DFT results

tetragonal Sc2PtAl4Pb2 in I4/mmm, #139 by WC → calculated bandgap 0.00 eV
tetragonal Li2MgSnSe4 in I-4, #82 by DFT-LDA → calculated bandgap 1.64 eV [lab value: Li2MgSnSe4 (orthorhombic): band gap = 2.62 eV]
monoclinic In8AlGaP6Sb4 in C2, #5, [100]–[010] shear strain: +3% by HSE03+SOC → calculated bandgap 0.34 eV
orthorhombic N (nitrogen) in Cmcm, #63, under 1.5 GPa by GW (G₀W₀@HSE06) → calculated bandgap 13.36 eV [lab value: N2 (Pa-3): optical gap = 8.5 eV (film, 6 K, VUV absorption)]
tetragonal CTe2 (carbon ditelluride) in P42/mnm, #136, under 8 GPa by MN12-SX → calculated bandgap 0.00 eV
hexagonal Mo4CrAlN2 in P-6m2, #187 by r²SCAN → calculated bandgap 0.00 eV
orthorhombic Mg2CdHg2Te5 in F222, #22 by GGA-PBEsol → calculated bandgap 0.52 eV
tetragonal Pd2NiGa in P4/mmm, #123 by r2SCAN+SOC → calculated bandgap 0.00 eV